Calculated properties

We ran r2SCAN+rVV10 on C10H18Al2N2O12 (space group C2) and found that its atomic volume is 8.2 Å³ per atom. Experimentally, it has a volume of 8.45 Å³/atom (210 K, diffraction).

We ran r2SCAN on YSc2Ag2 (space group Cmcm) and found that its atomic volume is 22.5 Å³ per atom.

We ran r2SCAN on Zr2Ni2Cu (space group Immm) and found that its atomic volume is 15.4 Å³ per atom.

We ran r2SCAN+rVV10 on Ag5MgCl12 (space group C2/m) and found that its atomic volume is 23.1 Å³ per atom.

We ran r2SCAN+rVV10 on Ag3IrCl8 (space group #21) and found that its atomic volume is 23.9 Å³ per atom.

We ran r2SCAN+rVV10 on EuCd$_2$I$_6$ (space group R-3m) and found that its atomic volume is 38.1 Å³ per atom.

We ran r2SCAN+rVV10 on Cs$_4$Sn$_2$Te$_7$ (space group C2/c) and found that its atomic volume is 45.6 Å³ per atom.

When CdC$_{10}$N$_2$H$_8$I$_2$ (space group Cmmm) is calculated with r2SCAN+rVV10, the atomic volume is 13.8 Å³ per atom. Experimentally, it has a volume of 14.05 Å³/atom (150 K, diffraction).

We ran r2SCAN on NiRh$_3$ (space group I4/mmm) and found that its atomic volume is 13.1 Å³ per atom.

When AgAu$_5$Sb$_6$ (space group C2/m) is calculated with r2SCAN, the atomic volume is 23.3 Å³ per atom.

When V$_6$FeIn (space group Pm-3) is calculated with r2SCAN, the atomic volume is 13.9 Å³ per atom.

When K$_3$NpCl$_7$ (space group Cm) is calculated with r2SCAN+U, the atomic volume is 32.4 Å³ per atom.

When K4SrCl6 (space group R-3c) is calculated with r2SCAN+rVV10, the atomic volume is 30.1 Å³ per atom.

We ran r2SCAN+rVV10 on Ba$_3$TbInS$_6$ (space group R-3c) and found that its atomic volume is 26.5 Å³ per atom.

We ran r2SCAN on Pd2VAl (space group P4/mmm) and found that its atomic volume is 14.4 Å³ per atom.

When YSc$_4$Ga$_5$ (space group P4/mmm) is calculated with r2SCAN, the atomic volume is 19.4 Å³ per atom.

When MgCuAu14 (space group P4/mmm) is calculated with r2SCAN, the atomic volume is 17.1 Å³ per atom.

We ran r2SCAN on Hf2AuAl2 (space group P4/mbm) and found that its atomic volume is 18.2 Å³ per atom.

When Ba2MnGaSe5 (space group Cmc21) is calculated with r2SCAN+rVV10, the atomic volume is 27.4 Å³ per atom.

We ran r2SCAN on CaNi$_2$Ga$_5$ (space group Immm) and found that its atomic volume is 16.4 Å³ per atom.

When ScTaFeCo (space group P4mm) is calculated with r2SCAN, the atomic volume is 15.1 Å³ per atom.

When La$_2$FeZnN (space group P4/mmm) is calculated with r2SCAN, the atomic volume is 20.8 Å³ per atom.

We ran r2SCAN on NaMgBr$_2$Cl (space group Cmcm) and found that its atomic volume is 24.2 Å³ per atom.

When Rb$_2$SiTe$_2$S (space group P-1) is calculated with r2SCAN+rVV10, the atomic volume is 37.1 Å³ per atom.